Calculations on Cd2SiO4 [I-42m] with HSE06 yield a heat of formation of -1.91 eV per atom.
Calculations on IrTeI [No. 59] with r2SCAN+rVV10 yield a crystallographic density Dx of 8.66 g/cc, an energy relative to the most stable decomposition products of 35 meV atom⁻¹, a cohesive energy (E_coh) of 4.07 eV per atom and a density of states at the Fermi level of 0.13 per eV per atom.
With HSE06+D3, we obtain for ThMg2C2 [P-3m1] a magnetic moment of 0.00 μB/atom.
With r2SCAN, we obtain for CaTi5Pd2 [No. 123] a magnetic moment of 0.00 μB/atom.
With r2SCAN, we obtain for Li2ZnMo2N4 [R3m] an atomic volume of 9.6 Å³ per atom.
With r2SCAN, we obtain for Li2IrCu [No. 187] a bulk resistivity at room temperature of 11.4 micro-ohm cm.
Calculations on Pb2TiGeO6 [No. 107] (temperature: 300, bands: hse06, carriers: holes, doping: 19) with phonons at Γ and the response to a field (r2SCAN+rVV10) yield an AMSET input static dielectric constant ε0 of 41.0 and an effective polar phonon energy of 55 meV.
With a learned potential, which relaxed it where DFT didn't, we obtain for Ti4WB2 [Cmmm] a V (MLIP-relaxed) of 13.11 Å³ per atom, an energy of formation from structural optimisation using only a machine-learning force field of -0.402 eV per atom and a MLIP E_hull (MLIP-relaxed structure) of 79 meV atom⁻¹.
Calculations on CaGaAlS4 [No. 82] with r2SCAN yield a magnetic moment of 0.00 μB/atom.
Calculations on Li3MgZrN3 [No. 160] with r2SCAN yield a heat of formation of -1.08 eV per atom.
With r2SCAN+rVV10, we obtain for LiVO3 [No. 12] (remark: without LO-TO splitting) a highest-frequency Γ mode without LO–TO splitting of 945 cm⁻¹.
With r2SCAN, we obtain for LiNbPd2 [No. 225] an energy width of the hyperbolic regime of 0.00 eV, a C* of 5, a L* of 77, an a* value of -3, a b* of 5 and a minimum plasma frequency over polarization directions of 4.59 eV.
Calculations on RbGeBr3 [No. 26] with r2SCAN+rVV10 yield a magnetic moment of 0.00 μB/atom.
With LAK, we obtain for Sc2O2S [No. 164] a computed difference between the direct and fundamental band gaps (LAK) of 0.92 eV.
Calculations on CaTiO3 [No. 161] with DD-r2SCANH yield a difference between the lowest direct and fundamental band gaps (E_dir − Eg) in DD-r2SCANH of 0.10 eV.
With r2SCAN, we obtain for LiPtCd2 [Fm-3m] a crystallographic density Dx of 10.37 g/cc, an energy relative to the most stable decomposition products of -46 meV atom⁻¹, a cohesive energy (E_coh) of 2.82 eV per atom and a density of states at the Fermi level of 0.31 per eV per atom.
With PBEsol, harmonic, we obtain for MgAgAs-type LuAuSn (element: Au) a minimum PBEsol ω_opt at Γ (< 0 if imaginary) of 131 cm⁻¹, a highest Γ-point phonon frequency without LO-TO splitting (PBEsol) of 143 cm⁻¹, a lowest phonon frequency at cell-doubling q-points (PBEsol, negative if imaginary) of 57 cm⁻¹, a PBEsol minimum phonon frequency ω_min (negative if imaginary, otherwise set to 0) of 0 cm⁻¹, a maximum phonon frequency (PBEsol) of 162 cm⁻¹ and a PBEsol mean phonon frequency ⟨ω⟩ of 112 cm⁻¹.
Calculations on Hg2(BF4)F [No. 44] with rev-vdW-DF2 yield a heat of formation of -2.10 eV per atom.
With r2SCAN, we obtain for chalcopyrite LiInS2 a heat of formation of -1.14 eV per atom.
Calculations on K3SbTe3 [No. 198] with HSE06 yield a computed smallest direct band-gap energy Eg,dir of 2.40 eV.
With r2SCAN, we obtain for Nb3Sb [Pm-3n] a r2SCAN square-wire resistivity ρ (w = 8 nm, T = 300 K) of 104.3 micro-ohm cm.
With r2SCAN+rVV10, we obtain for Ca3In4N2 [No. 139] an atomic volume of 20.9 Å³ per atom.
In the lab, LuOI (P4/nmm) shows a volume of 22.80 Å³/atom (293 K, diffraction). With r2SCAN, we obtain for LuOI [P4/nmm] an atomic volume of 23.8 Å³ per atom.
Calculations on YCuGe [No. 194] (temperature: 1200) with PET-MAD yield a mean linear thermal expansion coefficient from 300 to 1200 K by molecular dynamics with a universal interatomic potential of 11.7 10⁻⁶/K and an axial CTE anisotropy α_max − α_min (300–1200 K, universal MLIP MD) of 16.1 10⁻⁶/K.
With r2SCAN+rVV10, we obtain for YSeS [Cmcm] a minimum plasma frequency over polarization directions of 0.36 eV, a solar absorption efficiency of a flat surface of 63 %, a localized surface plasmon resonance quality factor −ε1/ε2 at 633 nm of 0.00, a reflectance at 633 nm of 39 %, a visible light transmittance of a film 10 nm thick of 87 % and an absolute reflectance anisotropy between polarizations at 633 nm of 54 points.
Calculations on NaTh2N3 [No. 71] with PBEsol yield a magnetic moment of 0.00 μB/atom.
Calculations on LuCu4Ag [No. 216] with PBEsol with the coupling to phonons yield an electronic specific heat coefficient γ of 10.72 mJ/(mol K²).
With r2SCAN+rVV10 with independent particles and HSE06's gap, at long wavelengths, we obtain for Sn3SiS2F6 [No. 157] an independent-particle birefringence Δn in the long-wavelength limit of 0.113 and a long-wavelength refractive index (IPA) of 2.34.
Calculations on Mn3RuN [No. 221] with r2SCAN yield a crystallographic density Dx of 7.71 g/cc, an energy relative to the most stable decomposition products of 52 meV atom⁻¹, a cohesive energy (E_coh) of 4.46 eV per atom and a density of states at the Fermi level of 0.48 per eV per atom.
With PBEsol, we obtain for AcCuPb [No. 194] a crystallographic density Dx of 10.17 g/cc and a density of states at the Fermi level of 0.18 per eV per atom.
Calculations on KGeP [No. 186] with r2SCAN yield an atomic volume of 25.3 Å³ per atom.
With r2SCAN, we obtain for BiF [No. 164] a computed energy gap of 0.21 eV.